| Crystal | Space group | System | Method | Remark | Result | expt. |
|---|---|---|---|---|---|---|
| LaSeO3H | No. 11 | - | HSE06+BSE | doubtful | lowest direct exciton binding energy 0.974 eV; index of refraction n at a wavelength of 589 nm accounting for electron-hole attraction 1.953 | - |
| KAgAlGaS4 | No. 82 | - | SevenNet-0 (machine-learned potential) | - | highest Γ-point phonon frequency of the simulation cell 403.8 cm-1; formation energy referenced to the I-42m phases of KAgGa2S4 and KAgAl2S4 1.284 meV per atom | - |
| HfSiO4 | I41/amd | - | r2SCAN+D3(BJ) | - | cell volume per atom 10.7 Å³ per atom | volume = 10.73 Å³/atom (diffraction) |
| BaMgCu2 | No. 166 | - | DFT (PBEsol) | - | incompressibility 40 GPa | - |
| Cr3N | No. 182 | - | RPA@r2SCAN | - | formation energy -0.27 eV atom⁻¹ | - |
| Ca3SiO | Pm-3m | - | HSE06 hybrid DFT | - | highest Γ-point phonon frequency of the simulation cell 394.2 cm-1 | - |
| Ca3AuIn2 | No. 123 | - | r2SCAN meta-GGA | - | cell volume per atom 26.6 Å³ per atom | - |
| La3GdY4Bi4 | No. 12 | - | HSE06 hybrid DFT | - | calculated band gap 0.00 eV | - |
| BaMn2Sb2 | I4/mmm | +3% uniaxial strain along [100] | vdW-DF-C09 | not the ground state | density of states within about 0.2 eV of the Fermi energy 0.854 states/eV per atom; spin polarisation of the electronic states near the Fermi level -43.98 %; maximum local spin moment 3.457 μB | BaMn2Sb2 (I4/mmm): ordered moment = 3.83 μB (for Mn, at 6 K, by neutron diffraction, on a single crystal) |
| PbZn3Se3Te | No. 160 | - | PBEsol+D3(BJ) | - | formation energy -0.38 eV atom⁻¹ | - |
| SrTaPt | No. 129 | - | LAK | - | cell volume per atom 26.4 Å³ per atom | - |
| Mg2HgZn2O5 | No. 160 | - | HSEsol+SOC | - | calculated band gap 1.22 eV | - |
| LiClF6 | No. 148 | - | HSE06 hybrid DFT | doubtful: it relaxed to a cell whose proportions differ from the given one's by over 8% | formation energy -0.97 eV atom⁻¹ | - |
| Na2La4Ta2S11O | No. 1 | at 4.5 GPa | r2SCAN meta-GGA | - | cell volume per atom 21.2 Å³ per atom | - |
| LiGaSi2O6 | No. 21 | - | HSE06 hybrid DFT | - | calculated band gap 6.37 eV | - |
| Y3BiO4Se2 | No. 38 | - | DFT (PBEsol) | - | hole effective mass mh* harmonically averaged over directions 0.617 mₑ; VRH shear modulus G 34.50 GPa; Young's modulus (Voigt–Reuss–Hill average) 91.51 GPa; highest Γ-point phonon frequency of the simulation cell 592.5 cm-1; formation energy referenced to the I4/mmm phases of Bi2O2Se and Y2O2Se 9.219 meV per atom; ν (Hill average) 0.326 | - |
| Ba2In2AgAuSe2Te4 | Amm2 | - | optB88-vdW | - | density of states within about 0.4 eV of the Fermi energy 0.225 states/eV per atom | - |
| ZrZnGa2 | P4/mmm | - | BEEF-vdW | - | min. optical phonon freq. at Γ (imag. as negative) 118.7 cm-1 | - |
| V2MoPd | No. 129 | - | DFT-LDA | - | density of states within about 0.2 eV of the Fermi energy 0.759 states/eV per atom | - |
| Ga4PSb3 | No. 8 | -1.6% biaxial strain in the (001) plane | DFT (PBEsol) | - | min. optical phonon freq. at Γ (imag. as negative) 32.67 cm-1 | - |
| Lu2Rh3Ge | No. 166 | - | OFR2 | - | density of states within about 0.2 eV of the Fermi energy 0.566 states/eV per atom | - |
| CuAgIn2S4 | No. 82 | - | DFT (PBEsol) | - | formation energy -0.48 eV atom⁻¹ | - |
| FeGa2Te4 | No. 111 | - | HISS | not the ground state | maximum local spin moment 3.670 μB | - |
| Hg3Se2Te | No. 44 | - | rMGGAC | doubtful: the gap is so narrow that the bands may be inverted | conduction-band effective mass 0.03 mₑ | - |